Computed values

- Ti6ZnTe2 (space group P-62m), (10-10) surface, 6.1 Å film: r²SCAN+rVV10+SOC (remark: doubtful: it includes the strain energy of another functional's geometry) specific surface energy 1.55 J/m²
- hexagonal Zr3IrRh2Zn3 (space group P-62m): r²SCAN+SOC (remark: doubtful: it includes the strain energy of another functional's geometry) ΔEf -0.66 eV per atom
- Sr2Mg5In3 (space group P-4m2), neutral In-on-Sr antisite, 30-atom cell, from the pure elements: DFT-LDA (remark: doubtful: it includes the strain energy of another functional's geometry) formation energy 1.68 eV
- monoclinic CuZnP2O7 (space group C2), neutral native copper interstitial (Cu_i), simulation box of 33 atoms: GAM total spin moment per cell 2 μ_B, maximum local spin moment 0.461 μ_B
- orthorhombic Sc5ZrRh6 (space group Cmmm), (010)-oriented surface, slab thickness = 20.2 Å: v2-sregTM electronic DOS in a window of about ±0.2 eV centered on the Fermi energy 0.581 states/eV per atom
- RbBr4 (space group P1), Ba substituting for Rb (9-fold site), 1 in 6: GGA-PBEsol substitution energy E_sub -2.09 eV
- Rb2CdSbH (space group P21/m), (010) surface, 4.7 Å film: vdW-DF2 (remark: doubtful: it includes the strain energy of another functional's geometry) specific surface energy 0.28 J/m²
- monoclinic RhBi2 (space group P21/c), (001)-oriented surface, slab thickness = 12.3 Å: HSE vacuum work function 4.28 eV
- tetragonal Ba2CoN2 (space group I4/mmm): PBEsol+SOC electronic DOS in a window of about ±0.2 eV centered on the Fermi energy 0.614 states/eV per atom, maximum local spin moment 0.790 μ_B, largest single-atom μ_orb (magnitude) 0.007 μ_B
- HfTi3As2P2 (space group P3m1), (11-20) surface, 3.6 Å film: r²SCAN mean NN distance 2.436 angstrom, film thickness (nucleus to nucleus) 2.658 angstrom, shortest nearest-neighbor distance 2.387 angstrom
- M'-yttrium orthotantalate (space group P2/c), gadolinium at the tantalum position (Gd_Ta), 1 of 4 replaced: B3LYP calculated max. energy gap near EF 3.734 eV, calculated electronic gap between occupied and empty levels 1.916 eV, total spin moment per cell 5 μ_B, maximum local spin moment 6.809 μ_B; vs experimental value: YTaO4 (P2/c): optical gap = 5.1 eV (at an unstated temperature, from absorption and luminescence, on a powder)
- monoclinic K2Li2PbO4 (space group C2/m): SevenNet-l3i5 (machine-learned potential) Voigt–Reuss–Hill shear modulus 23.65 GPa, Hill-averaged Young's modulus 62.14 GPa, ν (Hill average) 0.314, polycrystalline longitudinal sound velocity 4.298 km/s, transverse elastic wave velocity in the polycrystal 2.238 km/s, Debye temperature (elastic) 307.9 K
- rhombohedral Mg3CdZn2S6 (space group R3m), neutral zinc monovacancy (V_Zn) (site 2 of 2), pure-element reservoirs, 48-atom supercell: GGA-PBEsol (remark: doubtful) formation energy 4.20 eV
- trigonal Ta2Ti2Cu3 (space group P3m1): r²SCAN crystal density 10.46 g/cm^3, mean NN distance 2.535 angstrom, unit cell dimension a 4.889 angstrom, lattice parameter c 4.970 angstrom, mean bond length at the Ta site for 14-fold coordination 2.889 angstrom, mean bond length at the Ti site for 14-fold coordination 2.888 angstrom
- orthorhombic TiCo6Al5 (space group Cmmm): SOGGA (remark: doubtful: it includes the strain energy of another functional's geometry) ΔEf -0.62 eV per atom
- AuAg6Zn2, thin (110)-oriented layer, ≈11-Å-thick layer with the outermost Ag substituted by In, indices in the ordered crystal's lattice basis: HISS (remark: doubtful: the cells may differ in a second way, such as a distortion that only some of them made, so their differences needn't come from the stated change) vacuum work function 4.31 eV
- tetragonal Zr3TiAu4In8 (space group I4/mmm): GGA-PBEsol electronic DOS in a window of about ±0.4 eV centered on the Fermi energy 0.448 states/eV per atom, ΔE_mix vs. P4/mmm TiAuIn2 and P4/mmm ZrAuIn2 4.020 meV per atom
- orthorhombic RbCdZrF7 (space group Cmcm), aluminum at the cadmium position (Al_Cd), 1 of 4 replaced: r²SCAN unit cell dimension a 6.871 angstrom, cell length b 11.01 angstrom, lattice parameter c 8.442 angstrom, volume change per atom -1.007 %
- triclinic Pd2Sn2Te7Se (space group P1): HSE (remark: doubtful: it includes the strain energy of another functional's geometry) ΔEf -0.19 eV per atom
- tetragonal TiCu8 (space group I4/mmm), platinum at the copper position (Pt_Cu) (next to 10 Cu and 2 Ti), 1 of 24 replaced: r²SCAN-L electronic DOS in a window of about ±0.4 eV centered on the Fermi energy 0.620 states/eV per atom
- tetragonal W2Rh9Zn (space group P4/mmm), cobalt at the rhodium position (Co_Rh) (site 4 of 4), 11.1% Co-doped: r²SCAN+SOC electronic DOS in a window of about ±0.4 eV centered on the Fermi energy 0.783 states/eV per atom
- tetragonal ScHf4Zn5 (space group P4/mmm), (110)-oriented surface, slab thickness = 6.9 Å: PET-OMat-S (machine-learned potential) specific surface energy 1.54 J/m²
- orthorhombic TaVO5 (space group Pnma), chromium at the vanadium position (Cr_V), 1 of 4 replaced: HSE calculated electronic gap between occupied and empty levels 1.907 eV, total spin moment per cell 1 μ_B, maximum local spin moment 0.813 μ_B
- cubic niobium(II) oxide (space group Pm-3m), copper at the niobium position (Cu_Nb), 1 of 12 replaced: r²SCAN+rVV10 electronic DOS in a window of about ±0.4 eV centered on the Fermi energy 0.377 states/eV per atom
- rhombohedral nickelous oxide (space group R-3m): GGA-PBEsol unit cell dimension a 2.923 angstrom, lattice parameter c 7.087 angstrom; vs experimental value: a = 4.18 Å (NaCl type, rhombohedrally distorted)
- CuTi2Sb3 (space group P-4m2), As substituting for Sb (5-fold site), 1 in 12: r²SCAN+SOC electronic DOS in a window of about ±0.4 eV centered on the Fermi energy 0.652 states/eV per atom
- L12 trinickel silicide, (311)-oriented surface, slab thickness = 4.2 Å: DFT-LDA vacuum work function 5.06 eV
- Sn3Ge7Si6 (space group Cm), neutral Sn vacancy (site 3 of 3), 32-atom cell: HSE electronic DOS in a window of about ±0.4 eV centered on the Fermi energy 0.102 states/eV per atom
- Y2CdZnAs2O2 (space group P-4m2): HSE average volume per atom 18.2 Å3/atom
- SrCaIr3Rh (space group R3m): r²SCAN electronic DOS in a window of about ±0.4 eV centered on the Fermi energy 0.903 states/eV per atom, ΔE_mix vs. R-3m Sr2Ir3Rh and R-3m Ca2Ir3Rh 11.70 meV per atom
- CaRuPb2O6 (space group P21/c): GGA-PBEsol (remark: doubtful) average volume per atom 13.4 Å3/atom
- monoclinic Nb2W2Mo3 (space group C2/m), (100)-oriented surface, slab thickness = 5.0 Å: r²SCAN electronic DOS in a window of about ±0.2 eV centered on the Fermi energy 1.155 states/eV per atom